DFT results

| crystal | symmetry | system | theory | remark | result | observed |
|---|---|---|---|---|---|---|
| ordered MoSe1.5Te0.5 | P3m1, No. 156 | sulfur-for-selenium substitution (S_Se) (site 2 of 3), 1/12 substitution | DFT-LDA | - | calculated largest gap near EF 0.544 eV; calculated occupied-unoccupied gap 0.544 eV | MoSe1.5Te0.5 (alloy, P63/mmc): optical gap = 1.42 eV (1 layer, photoluminescence peak) |
| KAlSiO4 | P31c | - | revTPSS | - | calculated largest gap near EF 4.918 eV; calculated occupied-unoccupied gap 4.918 eV | - |
| thortveitite-type Y2Si2O7 | - | aluminum-for-silicon substitution (Al_Si), 25% Al doping | PBE0 | - | calculated largest gap near EF 5.412 eV; calculated occupied-unoccupied gap 1.494 eV; total spin moment ms of the cell 1 Bohr magnetons; highest spin magnetic moment among all atomic sites 0.556 Bohr magnetons | - |
| ordered CsCl0.5I0.5 | R-3m, No. 166 | neutral vacant cesium site (Va_Cs), simulation box of 28 atoms | PBEsol0 | - | calculated largest gap near EF 4.940 eV; calculated occupied-unoccupied gap 0.962 eV; total spin moment ms of the cell 1 Bohr magnetons; highest spin magnetic moment among all atomic sites 0.119 Bohr magnetons | - |
| Cs2MnTe2 | C2/c, No. 15 | iron-for-manganese substitution (Fe_Mn), 1/6 substitution | r2SCAN meta-GGA | - | calculated largest gap near EF 0.953 eV; calculated occupied-unoccupied gap 0.953 eV | - |
| MgS | P63mc | - | r2SCAN meta-GGA | - | calculated largest gap near EF 4.144 eV; calculated occupied-unoccupied gap 4.144 eV | - |
| B2NP | Cm | C substituting for N (site 2 of 3), 1 in 6 | DFT (PBE) | - | calculated largest gap near EF 0.244 eV; calculated occupied-unoccupied gap 0.000 eV | - |
| GaAl2N3 | Cmc21 | neutral N vacancy (site 2 of 3), 48-atom cell | HSE06@PBE | - | calculated largest gap near EF 2.717 eV; calculated occupied-unoccupied gap 0.950 eV; total spin moment ms of the cell 1 Bohr magnetons; highest spin magnetic moment among all atomic sites 0.134 Bohr magnetons | GaAl2N3 (alloy, P63mc): band gap = 4.87 eV (film, optical transmittance and reflectance) |
| spinel MgGa2O4 | Fd-3m, No. 227 | neutral gallium on the magnesium site (Ga_Mg), simulation box of 28 atoms | DFT-LDA | - | calculated largest gap near EF 3.030 eV; calculated occupied-unoccupied gap 0.000 eV | - |
| ordered W0.5Mo0.5STe | P3m1, No. 156 | - | r2SCAN+rVV10 | - | calculated largest gap near EF 0.490 eV; calculated occupied-unoccupied gap 0.490 eV | - |
| Al2BAs3 | P3m1, No. 156 | - | HSE06 hybrid DFT | - | calculated largest gap near EF 1.072 eV; calculated occupied-unoccupied gap 1.072 eV | - |
| Ge6S2SeTe3 | P1, No. 1 | - | DFT (PBE) | - | calculated largest gap near EF 0.408 eV; calculated occupied-unoccupied gap 0.408 eV | - |
| Mg7ZnO8 | Cmmm | - | B3LYP | - | calculated largest gap near EF 6.092 eV; calculated occupied-unoccupied gap 6.092 eV | - |
| wurtzite CdO | P63mc, No. 186 | - | HSE06 hybrid DFT | - | calculated largest gap near EF 1.118 eV; calculated occupied-unoccupied gap 1.118 eV | CdO (Fm-3m): optical gap = 2.3 eV |
| MgGeN2 | R-3m, No. 166 | - | HSE06 hybrid DFT | - | calculated largest gap near EF 3.727 eV; calculated occupied-unoccupied gap 3.727 eV | MgGeN2 (Pna21): band gap = 4.28 eV (film, optical transmittance) |
| chalcopyrite CuGaS2 | I-42d, No. 122 | lead-for-copper substitution (Pb_Cu), 1/8 substitution | DFT (PBEsol) | - | calculated largest gap near EF 0.480 eV; calculated occupied-unoccupied gap 0.000 eV | undoped CuGaS2 (chalcopyrite, I-42d): band gap = 2.4 eV |
| wurtzite CdSe | P63mc, No. 186 | - | HSE06@PBE | - | calculated largest gap near EF 1.532 eV; calculated occupied-unoccupied gap 1.532 eV | band gap = 1.7 eV (bulk) |
| ordered CdS0.75Se0.25 | Amm2, No. 38 | arsenic-for-selenium substitution (As_Se), 1/4 substitution | DFT (PBE) | - | calculated largest gap near EF 0.352 eV; calculated occupied-unoccupied gap 0.000 eV | - |
| 2H-WSe2 | - | sulfur-for-selenium substitution (S_Se), 1/16 substitution | HSE06 hybrid DFT | - | calculated largest gap near EF 1.405 eV; calculated occupied-unoccupied gap 1.405 eV | undoped WSe2 (2H, P63/mmc): band gap = 1.3 eV (time-resolved ARPES) |
| HfSi2N4 | Cc, No. 9 | - | r2SCAN meta-GGA | - | calculated largest gap near EF 2.370 eV; calculated occupied-unoccupied gap 2.370 eV | - |
| Ga2Al3P5 | Cm | neutral P vacancy (site 1 of 5), 30-atom cell | r2SCAN meta-GGA | - | calculated largest gap near EF 1.079 eV; calculated occupied-unoccupied gap 0.000 eV | - |
| Na6LiAgS4 | P-1 | - | rev-vdW-DF2 | - | calculated largest gap near EF 2.371 eV; calculated occupied-unoccupied gap 2.371 eV | - |
| CsI3 | Pnma, No. 62 | tellurium-for-iodine substitution (Te_I) (4-fold site), 8.33% Te doping | DFT (PBE) | doubtful | calculated largest gap near EF 1.095 eV | undoped CsI3 (Pnma): band gap = 1.79 eV (single crystal) |
| Mg3FeF8 | Cmmm, No. 65 | neutral vacant fluorine site (Va_F) (site 1 of 3), simulation box of 24 atoms | DFT (PBE) | - | calculated largest gap near EF 1.136 eV; calculated occupied-unoccupied gap 0.236 eV | - |
| ZnAl6SiN8 | Pm, No. 6 | - | HSE06@PBE | - | calculated largest gap near EF 4.834 eV; calculated occupied-unoccupied gap 4.834 eV | - |
| AlTaN2O | Cc | W substituting for Ta, 1 in 6 | PBE0 | doubtful | calculated largest gap near EF 2.396 eV | - |
| KTaO3 | P4/mmm, No. 123 | neutral vacant oxygen site (Va_O) (site 1 of 2), biaxially strained by -1% in the (001) plane, cell of 30 atoms | HSE03 | - | calculated largest gap near EF 2.812 eV; calculated occupied-unoccupied gap 0.000 eV | KTaO3 (Pm-3m): band gap = 3.5 eV (n-type) |
| Zr3S2Se4 | P-3m1, No. 164 | - | PBE0+D3(BJ) | - | calculated largest gap near EF 1.660 eV; calculated occupied-unoccupied gap 1.660 eV | - |
| KNaSe | F-43m, No. 216 | strontium-for-potassium substitution (Sr_K), 25% Sr doping | RPBE | - | calculated largest gap near EF 1.503 eV; calculated occupied-unoccupied gap 0.000 eV | - |
| Na4FeO4 | P-1, No. 2 | magnesium-for-sodium substitution (Mg_Na) (site 3 of 4), 6.25% Mg doping | DFT-LDA | - | calculated largest gap near EF 0.286 eV; calculated occupied-unoccupied gap 0.286 eV | - |
| ZrGe3O8 | Immm | Nb substituting for Ge (site 2 of 2), 1 in 6 | r2SCAN meta-GGA | - | calculated largest gap near EF 1.731 eV; calculated occupied-unoccupied gap 0.000 eV | - |
| SiGe2 | P3m1 | - | DFT (PBEsol) | - | calculated largest gap near EF 0.298 eV; calculated occupied-unoccupied gap 0.298 eV | - |